Computed values

PET-OMat-S (machine-learned potential) gives Cr1 Ni6 W1 in #25 a volume of 11.4 Å³ per atom.
hybrid DFT (HSE06) gives Al2 Ir1 Mg4 Pt1 in #187 a volume of 17.5 Å³ per atom.
DFT (r2SCAN) gives Au8 Cd1 Zn2 in #12 a volume of 17.1 Å³ per atom.
optB88-vdW gives B2 In1 N3 in #176 a volume of 11.3 Å³ per atom.
hybrid DFT (HSE06) predicts that Cu1 Ir7 in #225 ((001) biaxial strain, ε = -3%) has a volume of 13.4 Å³ per atom.
DFT (PBEsol) predicts that Br6 Ir1 Zn1 in #143 has a volume of 25.7 Å³ per atom.
PET-OMat-S (machine-learned potential) gives TaMnPt6 in P4/mmm a volume of 15.6 Å³ per atom.
PET-OMAD-S (machine-learned potential) gives Ag6 Ge2 O7 in #4 (-2% axial strain in the [001] direction) a volume of 14.2 Å³ per atom. In the lab, unstrained Ag6 Ge2 O7 (P21) shows a volume of 14.50 Å³/atom (diffraction).
DFT (PBEsol) predicts that Ni9 Ti1 Y1 Zr1 in #160 ((0001) biaxial strain, ε = +2%) has a volume of 13.1 Å³ per atom.
SOGGA predicts that C3 P2 Ti5 in #166 has a volume of 11.7 Å³ per atom.
BEEF-vdW predicts that Ni10AlGaAs2 in I4/mmm has a volume of 12.5 Å³ per atom.
MS-PBEl predicts that Cu1 In1 Pd1 Zr1 in #216 has a volume of 17.1 Å³ per atom.